YNi2Ga3 (P6/mmm): calculated and measured properties

Lattice constant a
- calculated, PBE: 9.355 Å
- expt.: 8.778 Å (polycrystal, X-ray powder diffraction)

Lattice constant c
- calculated, PBE: 3.832 Å
- expt.: 4.143 Å (polycrystal, X-ray powder diffraction)